DFT results

r2SCAN gives Hf2TiPd4As4 (Pm) an elastic constant (C11) of 182 GPa, an elastic constant (C12) of 108 GPa, an elastic constant (C13) of 91.4 GPa, an elastic constant (C22) of 198 GPa, an elastic constant (C23) of 113 GPa and an elastic constant (C33) of 248 GPa.

r2SCAN gives Ac1 O6 Rh1 Tc1 (#149) a hole mass (in the ab plane) of 6.0 m_e and a hole mass (along c) of 26 m_e.

r2SCAN gives Al3 Mo2 Ti4 (#12) a permittivity at 633 nm (ε1) of 0.17 and a permittivity at 633 nm (ε2) of 27.

r2SCAN+rVV10 shifted to the HSE06 gap predicts that Ce2At3Br3 (P-6) has a refractive index at 589 nm (across c) of 2.18 and a refractive index at 589 nm (along c) of 2.24.

r2SCAN gives Co1 Ge2 Sm1 (#63) a nearest neighbours (Co–Ge) of 2.26 Å and a nearest neighbours (Sm–Ge) of 3.12 Å.

r2SCAN gives Fe3 Pd1 Sb8 (#10) an electrons per atom (filled shells, Fe 3d) of 7.0, a band centre from the Fermi level (filled shells, Fe 3d) of -1.98 eV, an electrons per atom (filled shells, Pd 4d) of 9.2, a band centre from the Fermi level (filled shells, Pd 4d) of -3.97 eV, an electrons per atom (filled shells, Sb 5s) of 1.7 and a band centre from the Fermi level (filled shells, Sb 5s) of -9.46 eV.

r2SCAN gives Ca2 Ge3 Rh4 Sn1 (#115) a unscreened plasma energy of free electrons of 3.69 eV, a least unscreened plasma energy over polarisations of 2.47 eV, a lowest plasmon of 14.64 eV, a plasmonic quality −ε1/ε2 at 633 nm of 0.59, a sunlight absorbed by an opaque piece of 39 % and a daylight through a 10 nm film of 35 %.

r2SCAN gives hafnium pyrophosphate (HfP$_{2}$O$_{7}$) (#58) a mean Bader charge (Hf) of 2.89 e, a mean Bader charge (P) of 3.95 e and a mean Bader charge (O) of -1.54 e.

r2SCAN gives Au1 Ca6 Zn5 (#65) a width of hyperbolic range of 0.00 eV and a mean interband ε2 from 800 to 2500 nm of 14.

r2SCAN shifted to the HSE06 gap predicts that calcium copper titanate (CaCu$_{3}$Ti$_{4}$O$_{12}$) (#204) has a refractive index at long wavelengths of 2.35, an electronic permittivity of 5.53, a refractive index at 589 nm of 2.45, a Abbe number of 17, an onset of direct absorption at 1 per μm of 3.56 eV and a computed onset above band gap of 0.33 eV. Experimentally, CaCu3Ti4O12 (Im-3) has an electronic permittivity of 6.5 (perovskite-derived cubic, single crystal, infrared reflectivity fit). Experimentally, CaCu3Ti4O12 (Im-3) has a refractive index of 2.85 (film, at 532 nm).

r2SCAN+U shifted to the HSE06 gap gives NaVMo2O8 (C2/m) a computed onset above band gap of 0.35 eV, an onset of direct absorption at 10 per μm of 3.86 eV, a direct absorption at 589 nm of 0.00 per μm and an efficiency of an ideal solar cell 0.5 μm thick by direct absorption of 8.0 %.

r2SCAN gives Mg2PdIn (P4/mmm) an electrons per atom (filled shells, Pd 4d) of 9.7, a band centre from the Fermi level (filled shells, Pd 4d) of -3.33 eV, an electrons per atom (filled shells, In 5s) of 1.4, a band centre from the Fermi level (filled shells, In 5s) of -5.53 eV, an electrons per atom (filled shells, In 5p) of 2.8 and a band centre from the Fermi level (filled shells, In 5p) of -3.02 eV.